DFT results

crystal, space group, case, theory, remark, result, measured
CaAg3Au2, Imm2, -, HSE06, -, enthalpy of formation -0.3 eV/atom, -
orthorhombic SrCaMgAsSb, "Cmc21, no. 36", -, r2SCAN, -, cell volume per atom 30 Å³/atom, -
tetragonal Hf2Pd intermetallic, "I4/mmm, no. 139", -, PBEsol, -, enthalpy of formation -0.5 eV/atom, -
KNaAg2Se2, P-3m1, -, PBEsol+D3, -, cell volume per atom 23 Å³/atom, -
tetragonal barium strontium nickel silicide BaSr3Ni4Si4, "I4mm, no. 107", at 2 GPa, r2SCAN, -, dilatation ΔV/V -6.514 %, -
monoclinic HfPbSi2CGe3, "Cm, no. 8", -, MACE-MPA-0 (machine-learned potential), without LO-TO splitting, highest-frequency Γ mode without LO–TO splitting 626 1/cm, -
In2Al3As3P2, R3m, +1% biaxial strain in the (0001) plane, HSE06, -, calculated minimum direct band gap 2.085 eV, -
tetragonal TiTa2Mn intermetallic, "P4/mmm, no. 123", -, SevenNet-l3i5 (machine-learned potential), -, C44 8.96 GPa; ν_VRH 0.453; longitudinal acoustic velocity (polycrystalline average) 4.155 km s⁻¹; polycrystalline transverse sound velocity 1.218 km s⁻¹; Debye temperature from elastic wave velocities 163.2 K, -
hexagonal sodium thallium sulfide NaTlS2, "P-6m2, no. 187", -, PBEsol+D3(BJ), -, calculated band-gap energy 0.8 eV, -
tetragonal strontium lanthanum nickel nitride SrLaNi2N2, "P-4m2, no. 115", -, r2SCAN, without LO-TO splitting, highest-frequency Γ mode without LO–TO splitting 674 1/cm, -
orthorhombic sodium barium tantalum oxide NaBa2TaO5, "Immm, no. 71", -, r2SCAN, -, wavenumber of the lowest-lying optical phonon at the Brillouin zone centre (negative if imaginary) -118.0 1/cm; average high-frequency dielectric constant 3.830; orientationally averaged refractive index in the long-wavelength limit 1.957, -
orthorhombic ScNi4Al intermetallic, "Cmmm, no. 65", -, BEEF-vdW, without LO-TO splitting, highest-frequency Γ mode without LO–TO splitting 438 1/cm, -
tetragonal Sc4AsS3, "I4/mmm, no. 139", -, PBEsol, -, bulk modulus K 105 GPa, -
tetragonal ScZrGe2As2, "P4mm, no. 99", -, HSE06, -, calculated band-gap energy 0.0 eV, -
orthorhombic calcium cadmium tin oxide CaCdSn2O6, "Imm2, no. 44", on the lattice of CaMgSn2O6, HSE06, -, calculated band-gap energy 3.5 eV, -
monoclinic ordered VI0.75Br1.25, "Cm, no. 8", -, MACE-MPA-0+D3(BJ) (machine-learned potential), not the ground state, GH 10.06 GPa; aggregate Young's modulus Y (VRH) 24.27 GPa; max. Γ phonon freq. (computed cell) 232.9 1/cm; VI2–VBr2 mixing energy (P-3m1 endmembers as reference) 13.41 meV atom⁻¹; ν_VRH 0.207, -
cubic zirconium vanadium oxide Zr3VO, "Pm-3m, no. 221", -, PBEsol, -, mean density of states in a window of roughly ±0.2 eV centred on EF 0.871 states/eV per atom, -
orthorhombic In4N2PAs, "Pmm2, no. 25", -, r2SCAN, -, lattice parameter along the a axis 3.887 angstrom; unit cell dimension b 7.794 angstrom; length of lattice vector c 5.482 angstrom; calculated density 5.931 g/cc; average nearest-neighbor distance 2.316 angstrom; mean bond length at the In site for 2-fold coordination 2.244 angstrom, -
cubic TiPdNiGa intermetallic, "F-43m, no. 216", -, SCAN, -, cell volume per atom 14 Å³/atom, -
SiS2, P21/c, -, SCAN+rVV10, -, enthalpy of formation -0.8 eV/atom, "SiS2 (Ibam): formation enthalpy -250 kJ/mol (298 K, thermochemical tables)"
trigonal indium gallium aluminum phosphide InGa4AlP6, "P3m1, no. 156", -, HSE06, -, enthalpy of formation -0.5 eV/atom, -
tetragonal lanthanum oxide LaO2, "I4/mmm, no. 139", -, MACE-MPA-0 (machine-learned potential), -, enthalpy of formation -2.6 eV/atom, -
LiTi2As3, P-4m2, -, r2SCAN, without LO-TO splitting, highest-frequency Γ mode without LO–TO splitting 416 1/cm, -
CaFI, P4/nmm, -, PBEsol, without LO-TO splitting, highest-frequency Γ mode without LO–TO splitting 331 1/cm, -